Calculated properties

crystal; symmetry; case; measured; theory; remark; top optical phonon [cm-1]
BaCa3Pd; I4mm; -; -; PET-OMat-S (machine-learned potential); without LO-TO splitting; 183
Mg6CdO7; I4/mmm; -; -; PBEsol; without LO-TO splitting; 672
LaAu4In; F-43m; -; -; HSE06; without LO-TO splitting; 188
Ru3IrNi2; P3m1; -; -; PET-OMat-S (machine-learned potential); without LO-TO splitting; 270
Mn3Al2Sn; P-3m1; -; -; PBEsol; without LO-TO splitting; 311
CuIn2SbSe2; I-4m2; in the unit cell of CuIn2AsSe2; -; SOGGA; without LO-TO splitting; 228
CsYS2; R-3m; -; -; PBEsol; without LO-TO splitting; 268
Mg2PbSiSb4; I-4; -1.6% (001) biaxial strain; -; PBEsol; without LO-TO splitting; 327
MnFe2Ga; Fm-3m; in the unit cell of MnFe2Si; -; HSE06; "doubtful; without LO-TO splitting"; 293
CuO; P4_2/mmc; -2.4% strain along the [100] axis, no transverse cell relaxation; unstrained CuO (monoclinic tenorite, C2/c): highest zone-centre phonon = 633.5 cm⁻¹ (powder, in situ Raman); LDA; without LO-TO splitting; 570
SnSTe; F-43m; -; -; PBEsol; without LO-TO splitting; 290
Cu2InBSe4; I-4; -; -; SevenNet-l3i5+D3(BJ) (machine-learned potential); without LO-TO splitting; 555
Sr2GeO4; P21/m; -; -; r2SCAN+D3(BJ); without LO-TO splitting; 753
Cu3VO3Te; R3m; -; -; r²SCAN; without LO-TO splitting; 741
AlB2P3; P3m1; uniaxial strain ∥ [0001]: +0.75%; -; r²SCAN; without LO-TO splitting; 752
AlZr2Ti; P4/mmm; -; -; PBEsol; without LO-TO splitting; 280